BEEF-vdW predicts that LiCa3OsO6 in R-3c has a lattice parameter a of 9.398 angstrom and a c-axis lattice parameter of 10.868 angstrom. In experiments on it, a = 9.274, c = 10.78 Å (290 K, diffraction).
HSE06+D3 predicts that orthorhombic HoFeO3 (remark: of the electrons alone, at long wavelengths) has an index of refraction of 2.23 and a double refraction of 0.0535. Measurements on it find a size of the birefringence of 0.042 (orthorhombic perovskite, at 633 nm).
optB88-vdW predicts that brucite Mg(OH)2 has a C33 of 64.2 GPa, a C44 of 26.2 GPa and a C66 of 57.5 GPa. As measured, Mg(OH)2 (P-3m1) has a C33 of 46.3 GPa (brucite, trigonal, single crystal, 300 K, Brillouin scattering) and a C44 of 21.7 GPa (brucite, trigonal, single crystal, 300 K, Brillouin scattering).
BLYP gives Heusler Ni2VGa a net magnetic moment μ of 0.0 μ_B/atom.
PBE0 predicts that cubic double perovskite Ba2MgWO6 (remark: the highest of several) has a Γ-point LO phonon wavenumber of 715 1/cm.
vdW-DF-cx predicts that CuSCN in Pbca has a volume per atom of 16 Å³/atom. Measurements on it find a volume of 16.53 Å³/atom (diffraction).
PBEsol gives Cs4Ge(P2Se6)2 in Pca2_1 (remark: it relaxed far from the starting structure) a volume per atom of 32 Å³/atom. As measured, it has a volume of 32.01 Å³/atom (293 K, diffraction).
HSE06 predicts that UO in Fm-3m has a net magnetic moment μ of 1.1 μ_B/atom.
HSE06+D3 predicts that rock-salt AgBr in Fm-3m (remark: of the electrons alone, at long wavelengths) has an index of refraction of 2.24 and a double refraction of 0.000. Measurements on it find a refractive index of 2.252 (cubic, 293 K).
BEEF-vdW gives inyoite (CaB3O3(OH)5·4H2O) a volume per atom of 9 Å³/atom.
LDA gives Ba2YGaTe5 in Cmc2_1 a volume per atom of 33 Å³/atom. When Ba2YGaTe5 (Cmc21) is measured, the volume is 34.73 Å³/atom (153 K, diffraction).
revTPSS predicts that InF3 in R-3c has a volume per atom of 16 Å³/atom. Measurements on InF3 (R-3c) find a volume of 15.19 Å³/atom (diffraction).